First-principles data

When monoclinic TiWNb2O8 [Pm, no. 6] is calculated with r2SCAN meta-GGA, the E_f is -2.72 eV per atom. When an atomically thin sheet of Ga4TeSeS2 is calculated with B3LYP+D3(BJ)-ATM, the calculated electronic band gap is 2.57 eV. When Cu2InGaO4 [P-3m1] (-1.2% uniaxial strain along [1-100]) is calculated with MACE-MPA-0 (machine-learned potential), the lowest zone-centre optic mode frequency (negative when imaginary) is 44.18 cm^-1. We ran DFT (PBEsol) on orthorhombic Ni2Fe [Cmmm, no. 65] and found that its E_f is -0.06 eV per atom. We ran GW (G0W0 from PBE) on rutile HfO2 and found that its calculated electronic band gap is 5.49 eV. In the lab, HfO2 (monoclinic, P21/c) shows a band gap of 5.7 eV. We ran DFT (PBE) on tetragonal Au2KCs [P4/mmm, no. 123] (at the lattice parameters of CsRbAu2) and found that its mean distance to the closest neighbouring atom is 3.642 Å and its average K-site bond length (8 nearest neighbors) is 3.566 Å. When monoclinic As4O3S3 [C2, no. 5] is calculated with PBE+D3(BJ), the harmonic average of the effective mass of holes over crystal directions is 1.770 m0, the Voigt–Reuss–Hill shear modulus is 8.70 GPa, the Hill-averaged Young's modulus is 22.51 GPa and the Poisson's ratio ν_H in the Hill approximation is 0.293. When alpha-cristobalite GeO2 is calculated with HSE06@PBE, the calculated electronic band gap is 5.30 eV. In experiments on GeO2 (rutile, P42/mnm), the band gap is 4.68 eV. We ran LDA+U on orthorhombic CrLuO3 (under 9 GPa) (remark: not the ground state) and found that its maximum atom-resolved spin moment is 2.807 μB. As measured, CrLuO3 (orthorhombic perovskite, Pnma) at ambient pressure has an ordered moment of 2.5 μB (for Cr, neutron diffraction). When fcc Cu is calculated with DFT (PBE), the V/N is 12.0 Å³/atom. Experimentally, it has a volume of 11.79 Å³/atom (293 K, diffraction). When orthorhombic Al4CuRu [Cmmm, no. 65] is calculated with PET-MAD-S 1.6 (machine-learned potential), the E_f is -0.36 eV per atom. When orthorhombic Si7C4Ge3 [Imm2, no. 44] (+3% biaxial (001) strain at constant perpendicular cell length) is calculated with MACE-MPA-0 (machine-learned potential), the elastic strain energy is 17.71 meV/atom and the average in-plane stress (tensile positive) is 6.113 GPa.